Benchmark for C6H6Br2Cl2CuN4 (P21/c)

Volume: calculated: r²SCAN+rVV10 13.01 Å³/atom | experiment: 13.75 Å³/atom (295 K, diffraction)